Computed values

Crystal, Space group, System, Theory, Remark, Result, expt.
Pb2HgSn2Te5, P4mm, "(001) biaxial strain, ε = +1%", LDA, "doubtful: the k-mesh, or the interpolation on it, may be too coarse", DOS within ~0.2 eV of EF 0.343 states/eV per atom, -
Pb5C3Ge2, P3m1, at p = 1.5 GPa, LDA, -, DOS within ~0.2 eV of EF 0.228 states/eV per atom, -
HfN, F-43m, -, r2SCAN, -, density of states at the Fermi level 0.296 states/eV per atom; relative total energy (P63/mmc phase taken as zero) 240.2 meV/atom, -
V2O3, Pnma, -, PBE, -, volume per atom 9.4 Å^3/atom, V2O3 (R-3c): volume 9.91 Å³/atom (diffraction)
ordered Sc0.25Ga0.25Al0.5N, P-42m, -, PET-OMAD-S+D3(BJ) (machine-learned potential), -, formation enthalpy -1.32 eV atom⁻¹, -
CaTiO3, Pnma, same cell size and shape as CaMnO3, r2SCAN, -, mean NN distance 1.986 Å; average Ti-site bond length (6 nearest neighbors) 1.916 Å, -
NaLiMn3O6, C2, +1% [100] uniaxial strain, CHGNet 0.3.0 (machine-learned potential), -, volume per atom 11.3 Å^3/atom, -
Ba2ZrTiS6, P-3m1, -1.2% biaxial strain in the (11-20) plane, PBE0, -, computed bandgap 0.73 eV, -
Mg3SeTe2, P3m1, -, r2SCAN+D3(BJ), -, harmonic mean of the directional hole effective masses 0.595 m₀, -
LiInAuSn, F-43m, -, BLYP, -, DOS within ~0.2 eV of EF 0.471 states/eV per atom, -
ordered SnS1.25Se0.75, P3m1, "(0001) biaxial strain, ε∥ = +3%, ε⊥ = 0", PBE+D3(BJ), -, harmonic mean of the directional hole effective masses 0.678 m₀; strain-induced change in total energy 17.57 meV/atom; mean biaxial stress (tension positive) 3.873 GPa, -
δ-MoN, P63mc, "(0001) biaxial strain, ε = -3.6%", LDA, -, DOS within ~0.4 eV of EF 0.464 states/eV per atom, -
Sn2Si3Ge5, R3m, -1.5% uniaxial strain along [0001], GFN1-xTB (tight binding), -, volume per atom 24.7 Å^3/atom, -
orthorhombic tridymite (SiO2), C2221, +3% uniaxial strain along [010], PBEsol, -, frequency of the lowest Γ-point optical mode (negative values denote imaginary frequencies) 51.98 1/cm; direction-averaged optical dielectric constant 2.197; directionally averaged long-wavelength refractive index 1.482, "unstrained SiO2 (phase not stated): electronic permittivity 2.3 (square of refractive index), refractive index 1.55 (average index)"
ordered CdS0.75Te0.25, P3m1, "(0001) biaxial strain, ε = -1.2%", PBEsol, -, strain-induced change in total energy 2.459 meV/atom; mean biaxial stress (tension positive) -1.082 GPa, -
ordered Zr0.5Ti0.5WSi2, Pmm2, -, PBE, -, volume per atom 15.8 Å^3/atom, -
ordered Sc0.5Al0.5N, P-6m2, -, SevenNet-l3i5+D3(BJ) (machine-learned potential), -, volume per atom 11.7 Å^3/atom, -
ordered Ga0.75Al0.25As, P3m1, -, HSEsol, -, computed bandgap 1.37 eV, "Ga0.75Al0.25As (alloy, F-43m): band gap 1.81 eV (film, 300 K, direct, reflectivity)"
zinc-blende GeC, F-43m, -, GFN1-xTB (tight binding), without LO-TO splitting, highest-frequency Γ mode without LO–TO splitting 600 1/cm, -
PbGe11, P3m1, -, r2SCAN, -, DOS within ~0.4 eV of EF 0.098 states/eV per atom, -
Cd6ZnSTe6, Cm, -, PBEsol, -, computed direct band gap 0.578 eV, -
NiCu3, Cmmm, at p = 1.5 GPa, AM05, -, computed bandgap 0.00 eV, "Cu0.75Ni0.25 (alloy, Fm-3m) at ambient pressure: band gap 0 eV (metallic, no gap)"
Ba2LuNbO6, Fm-3m, -, PBE, without LO-TO splitting, highest-frequency Γ mode without LO–TO splitting 769 1/cm, -
Li3Mn8O16, P-4m2, -, PBE+U, -, magnetic moment 1.00 Bohr magnetons per atom, -